First-principles data

Fe14CoCd (space group Cmmm), -1.2% biaxial strain in the (001) plane by r²SCAN => lattice parameter along the a axis 5.757 Å, unit-cell parameter b 8.154 Å, lattice parameter c 8.182 Å, ρ 8.242 g/cm^3, average nearest-neighbor distance ⟨dNN⟩ 2.462 Å, shortest center-to-vertex distance in the Fe coordination polyhedron 2.413 Å
Ba4Sr3MgSi4 (space group Pm, #6) by PET-OMat-S (machine-learned potential) => volume 34 A^3/atom
Ni3AuCu2Sn2 (space group Amm2, #38), uniaxially strained by +3% along [001], zero transverse strain by r²SCAN => average nearest-neighbor distance ⟨dNN⟩ 2.602 Å, shortest center-to-vertex distance in the Cu coordination polyhedron 2.502 Å, longest Cu bond length in the first coordination shell 3.128 Å
Ag4Cd4Bi (space group I4/mmm) by r²SCAN => lattice parameter along the a axis 9.382 Å, lattice parameter c 4.163 Å, ρ 9.880 g/cm^3, average nearest-neighbor distance ⟨dNN⟩ 2.968 Å
TaCo4Al5 (space group P4/mmm, #123), +1% biaxial strain parallel to (001), zero out-of-plane strain by AM05 => density of states N(E) averaged over approximately EF ± 0.2 eV 0.527 states/eV per atom
Cu2CrBr6 (space group R3, #146) by optPBE-vdW => net magnetization 0.2 μB/atom
white tin (Sn), -1.2% axial strain in the [001] direction by r²SCAN => ⟨ε⊥⟩ 0.392 %
C8H8I4 (space group P2_1/c, #14), +1% axial strain in the [010] direction by rVV10 => hole conductivity effective mass (directional harmonic mean) 1.284 mₑ, ΔE vs. the undeformed cell 0.065 meV atom⁻¹, uniaxial tensile stress (negative in compression) 0.139 GPa
K2TaNbO6 (space group Imm2) by r²SCAN => E_form -2.9 eV/atom
RuCu5Al (space group R3m, #160) by PET-OMAD-S (machine-learned potential) (remark: without LO-TO splitting) => highest phonon wavenumber at q = 0 (without LO–TO splitting) 320 cm-1
Y4CoCuPd (space group P2/m) by r²SCAN => volume 23 A^3/atom
LaYScAlO6 (space group R3, #146), (0001) in-plane biaxial strain of -0.8% by GGA-PBEsol => volume 12 A^3/atom
V10Ru (space group C2/m, #12) by r²SCAN => volume 13 A^3/atom
TiNi3 (space group I4/mmm, #139) by MEAM (force field) => VRH shear modulus G 80.74 GPa, polycrystalline Young's modulus (Hill) 206.4 GPa, relative energy vs. the P63/mmc polymorph 25.82 meV atom⁻¹, Poisson's ratio (Hill) 0.278, polycrystalline longitudinal elastic wave velocity vl 5.820 km/s, transverse wave speed cT in a polycrystalline solid 3.228 km/s
Lu6In2N (space group Fm-3m, #225), lattice parameters set to Sc6In2N values by PET-OMat-S (machine-learned potential) => polycrystalline longitudinal elastic wave velocity vl 4.151 km/s, transverse wave speed cT in a polycrystalline solid 2.308 km/s, θD^el 279.5 K
Cd2IrO4 (space group P2/m, #10), lattice parameters set to Mn2IrO4 values by r²SCAN => average nearest-neighbor distance ⟨dNN⟩ 2.068 Å, mean distance d_avg of the 6 nearest atoms from the Cd site 2.236 Å
GeAsSe (space group Pnna, #52) by r2SCAN+D3(BJ) => lattice parameter along the a axis 5.082 Å, unit-cell parameter b 10.18 Å, lattice parameter c 11.89 Å, ρ 4.891 g/cm^3, average nearest-neighbor distance ⟨dNN⟩ 2.392 Å, shortest center-to-vertex distance in the Se coordination polyhedron 2.356 Å; vs experiment: a = 5.062, b = 10.117, c = 11.687 Å (diffraction, on the paper's own axes), density = 5.03 g/cm³ (X-ray density, X-ray diffraction)
C34H22S4 (space group C2/m, #12) by rVV10 => computed direct band gap 0.899 eV
Ni3Pd2CuSn2 (space group Pm, #6) by HSE => computed E_gap 0.0 eV
Ba2BiAsO2Te3 (space group Cm, #8) by r²SCAN (remark: doubtful) => electron effective mass 0.40 mₑ
CoGeF4 (space group C2/c) by PBE0 => computed E_gap 5.3 eV
RbNiVO4 (space group Pnma, #62) by PBE+U => volume 19 A^3/atom
PtNi3S6 (space group R-3, #148), R-3 chemical order, 50% hetero-pairs by r²SCAN => density of states N(E) averaged over approximately EF ± 0.4 eV 0.543 states/eV per atom, E − E(R3 ordering) -1.424 meV atom⁻¹
Sr8SnPbO12 (space group R-3, #148) by GGA-PBEsol => computed direct band gap 2.482 eV